GAM gives Mg2STe (space group P3m1) (at 4 GPa) an average volume per atom of 26.4 Å³ per atom.
DFT-PBEsol gives Li$_2$ScBS$_4$ (space group I$\bar{4}$, No. 82) an average volume per atom of 18.6 Å³ per atom.
r2SCAN+D3(BJ) gives TiSnPtSe$_6$ (space group P3m1, No. 156) (ε$_{biax}$ = +2.4% in the (0001) plane) a minimum optical phonon frequency ω$_{min}$ at the Γ point (imaginary modes negative) of 21.67 cm⁻¹.
rev-vdW-DF2 gives Sr2Mg2Pt2Si3Ge (space group C2) (remark: doubtful) a N(E) within ~0.2 eV of E$_F$ of 0.380 states/eV per atom.
MS-B86bl gives B4Al3Sb4As3 (space group R3m) a computed band gap of 0.00 eV.
DFT-HSE06 gives Pb$_3$Zn$_2$Se$_5$ (space group R3m, No. 160) (ε$_{biax}$ = +2% in the (0001) plane) a computed band gap of 1.25 eV.
MS1 gives SrAl$_2$O$_4$ (space group Ama2, No. 40) (remark: doubtful) a directional harmonic mean hole mass ⟨1/m$_h$*⟩⁻¹ of 1.966 m0.
DFT-HSE06 predicts that ordered Sr$_{0.75}$Ca$_{0.25}$O (space group Pm$\bar{3}$m, No. 221) (uniaxial strain ε = -0.5% along [001]) has a computed direct band gap of 4.810 eV, a ΔE vs. the undeformed cell of 0.255 meV atom⁻¹ and an applied uniaxial stress (σ > 0 for tension) of -0.836 GPa.
DFT-r2SCAN gives InGa$_2$Sn (space group P4/mmm, No. 123) a minimum optical phonon frequency ω$_{min}$ at the Γ point (imaginary modes negative) of -27.37 cm⁻¹.
r2SCAN+SOC predicts that Mg$_2$ZnCd$_3$S$_2$Se$_4$ (space group P1, No. 1) has an electron effective mass of 0.18 m0.
DFT (LDA) gives CoAl$_3$ (space group Cmcm, No. 63) a N(E) within ~0.2 eV of E$_F$ of 0.437 states/eV per atom.
In the lab, Ba2In2O5 (Ima2) shows an optical gap of 2.94 eV (at an unstated temperature, by diffuse reflectance spectroscopy, on a polycrystal). DFT-r2SCAN predicts that Ba$_2$In$_2$O$_5$ (space group I$\bar{4}$2m, No. 121) has a computed band gap of 2.03 eV.
PET-OMat-S (machine-learned potential) gives NiAuIn (space group Imma, No. 74) an average volume per atom of 18.9 Å³ per atom.
DFT-PBEsol gives VInAsF6 (space group P3) a magnetic moment of 0.33 μ_B/atom.
r2SCAN+SOC predicts that VMoSi3Ge (space group Cm) has an average volume per atom of 13.4 Å³ per atom.
HISS gives ordered Ba$_{0.25}$Ca$_{0.25}$Sr$_{0.5}$Au$_2$ (space group C2/m, No. 12) a N(E) within ~0.4 eV of E$_F$ of 0.291 states/eV per atom.
PET-OMat-S+D3(BJ) (machine-learned potential) gives Lu$_2$H$_2$ClI$_3$ (space group P3m1, No. 156) a bulk modulus B of 30 GPa.
BEEF-vdW gives Sc2PdCu2 (space group I4/mmm) a formation energy per atom of -0.49 eV atom⁻¹.
r2SCAN+D4 predicts that MgZnO2 (space group R3m) (at 4 GPa) has a static dielectric constant of 6.7.
r2SCAN+rVV10 gives MoRu3 (space group P63/mmc) a N(E) within ~0.2 eV of E$_F$ of 0.962 states/eV per atom.
DFT-r2SCAN gives Ti$_4$ZnSiC$_2$ (space group P$\bar{6}$m2, No. 187) an electron-phonon resistivity at 300 K of 27.1 μΩ cm.
DFT-HSE06 predicts that LaRuC$_2$ (space group Amm2, No. 38) has a N(E) within ~0.2 eV of E$_F$ of 0.292 states/eV per atom and a mean Fermi speed of 4.816 10⁵ m/s.
DFT-HSE06 gives Ni2PdS4 (space group Cmmm) (at 6 GPa) a minimum optical phonon frequency ω$_{min}$ at the Γ point (imaginary modes negative) of -169.5 cm⁻¹.
v2-sregTM gives Fe$_5$Pt (space group Cmmm, No. 65) a N(E) within ~0.2 eV of E$_F$ of 0.545 states/eV per atom, a spin polarisation near the Fermi level of -49.12 % and a largest local spin magnetic moment μ$_{spin}$ of 2.742 μ_B.
LAK gives AgTlInAlF$_6$ (space group F$\bar{4}$3m, No. 216) (remark: doubtful) a directional harmonic mean hole mass ⟨1/m$_h$*⟩⁻¹ of 1.854 m0.
DFT-PBEsol predicts that Zn$_3$PI$_3$ (space group Pm, No. 6) (uniaxial strain ε = -3.6% along [100]) (remark: without LO-TO splitting) has a highest optical phonon frequency at Γ of 387 cm⁻¹.
DD-r2SCANH predicts that NaSr$_2$AcTe$_2$Se$_2$ (space group P2/m, No. 10) has a computed band gap of 2.71 eV.
PET-MAD-S 1.6 (machine-learned potential) gives Al2Zr2Zn (space group I4/mmm) a formation energy per atom of -0.36 eV atom⁻¹.
DFT (LDA) predicts that Au2Ga (space group P63/mmc) has a N(E) within ~0.2 eV of E$_F$ of 0.291 states/eV per atom.
r2SCAN+D3(BJ) predicts that LaZrNO$_2$ (space group I2$_1$2$_1$2$_1$, No. 24) has an average high-frequency dielectric constant of 6.010 and an isotropically averaged refractive index n(λ → ∞) of 2.452.
DFT-PBEsol gives FePbF$_6$ (space group R$\bar{3}$, No. 148) (keeping the FeSnF$_6$ lattice) (remark: doubtful: the cells may be in different spin or electronic states, so their differences needn't come from the stated change; without LO-TO splitting) a highest optical phonon frequency at Γ of 582 cm⁻¹.
DFT-PBEsol predicts that RbCu$_3$SSe (space group P3m1, No. 156) has a minimum optical phonon frequency ω$_{min}$ at the Γ point (imaginary modes negative) of 66.51 cm⁻¹.